Simulation summary

tetragonal Ni2Cu2Sn (I4mm, no. 107) | HISS | average volume per atom: 13.0 A^3/atom
A15 Nb3Te | SevenNet-l3i5 (machine-learned potential) | average volume per atom: 18.6 A^3/atom
orthorhombic Ga2B3As3Sb2 (Imm2, no. 44), under 16 GPa | hybrid DFT (HSE06) | average volume per atom: 16.6 A^3/atom
orthorhombic Ta3MoGeP3 (Amm2, no. 38) | DFT (r2SCAN) | average volume per atom: 15.9 A^3/atom
Ag2CdSiSeTe3 (Cm) | DFT-PBEsol | average volume per atom: 29.0 A^3/atom
orthorhombic TiRh2Si (Fmmm, no. 69) | r2SCAN+SOC | average volume per atom: 13.6 A^3/atom
tetragonal Ca2MgY (P4mm, no. 99) | DFT-PBEsol | average volume per atom: 33.1 A^3/atom
cubic LiZrPdIn (F-43m, no. 216) | DFT-PBEsol | average volume per atom: 16.8 A^3/atom
rhombohedral In2Al3N5 (R3m, no. 160), (0001) in-plane biaxial strain of -1% | SevenNet-0+D3(BJ) (machine-learned potential) | average volume per atom: 12.3 A^3/atom
Zr3SiC (Pm-3m) | BEEF-vdW | average volume per atom: 17.9 A^3/atom
trigonal AlBPSb (P3m1, no. 156), (0001) in-plane biaxial strain of +2% | PBEsol+SOC | average volume per atom: 20.0 A^3/atom
rhombohedral CdSn4S2Se3 (R3m, no. 160) | DFT (r2SCAN) | average volume per atom: 35.0 A^3/atom
CaAuRuSi2 (I-4m2) | hybrid DFT (HSE06) | average volume per atom: 17.2 A^3/atom
rhombohedral SrZnO2 (R-3m, no. 166), under 6 GPa | PBEsol+D3(BJ)+U | average volume per atom: 16.3 A^3/atom; vs observed: SrZnO2 (Pnma) at ambient pressure: volume = 13.90 Å³/atom (diffraction)
Na2SnGeCl6 (R3), -0.5% uniaxial strain along [1-100] | DFT-PBEsol | average volume per atom: 27.6 A^3/atom
PtNO2F6 (Cmmm), at 1.5 GPa | rVV10 | average volume per atom: 12.3 A^3/atom